DFT results

We ran r2SCAN on tetragonal MgAg4P2 (P4_2/mnm) and found that its density is 6.619 g/cc, its nearest-neighbor distance averaged over all atoms is 2.501 angstrom, its lattice constant a is 7.762 angstrom, its lattice constant c is 4.312 angstrom and its average of the 9 shortest interatomic distances from the Ag site is 2.875 angstrom.
When hexagonal MgPtO3 (P6_322) is calculated with r²SCAN+D3(BJ), the computed direct band gap is 2.409 eV.
We ran HSE06+D3 on PbF4 (I-43m) and found that its density is 6.497 g/cc. When PbF4 (I4/mmm) is measured, the density is 6.7 g/cm³ (293 K).
When orthorhombic LaAuTe2 (Pnnm) is calculated with HSE06, the density is 7.013 g/cc, the nearest-neighbor distance averaged over all atoms is 2.765 angstrom, the lattice constant a is 7.110 angstrom, the lattice constant b is 8.059 angstrom, the lattice constant c is 4.885 angstrom and the mean distance between the Te site and its first-shell neighbors is 2.608 angstrom.
When tetragonal Ba2CuOsO6 (I4/m) is calculated with SevenNet-l3i5 (machine-learned potential) (remark: doubtful), the atomic volume is 14.1 Å³ per atom.
We ran HLE17 on moissanite-6H (SiC) ([1-100]–[11-20] shear strain: +0.75%) and found that its strong optical absorption onset E_onset at 10 μm⁻¹ is 5.389 eV, its power reflection coefficient at 589 nm is 19.11 %, its 589 nm refractive index is 2.553, its optical extinction coefficient at a wavelength of 589 nm is 0.000, its 193 nm refractive index is 3.938 and its optical extinction coefficient at a wavelength of 193 nm is 0.891. As measured, unstrained SiC (α, 6H, P63mc) has a refractive index of 2.67.
We ran r2SCAN on orthorhombic Na2SeO4 (Cmcm) and found that its atomic volume is 13.6 Å³ per atom. As measured, Na2SeO4 (Fddd) has a volume of 13.94 Å³/atom (diffraction).
When hexagonal ordered GaTe0.5Se0.5 (P6_3mc) (+0.8% (0001) biaxial strain) is calculated with rev-vdW-DF2, the lowest ω_opt(Γ) (< 0 if imaginary) is 22.58 cm⁻¹.
When MgZr3Ir2NiIn2 (Amm2) is calculated with SevenNet-0 (machine-learned potential), the G_VRH is 20.98 GPa, the Young's modulus E in the Hill approximation is 59.37 GPa, the Poisson's ratio (Hill) is 0.415, the aggregate compressional wave velocity VP is 3.906 km/s, the transverse wave speed cT in a polycrystalline solid is 1.488 km/s and the Debye temperature from elastic constants is 188.6 K.
When a sheet of Ge2S3Te (-0.8% biaxial strain in its plane) is calculated with WC (remark: doubtful), the vacuum work function is 5.29 eV.
We ran HSE06 on tetragonal Cd2TiO4 (P4_322) (lattice fixed to that of Zn2TiO4) and found that its computed Eg is 3.73 eV.
When trigonal SrNb2O6 (P-31m) (-0.8% (0001) biaxial strain) is calculated with HSE06, the me* is 1.45 m_e.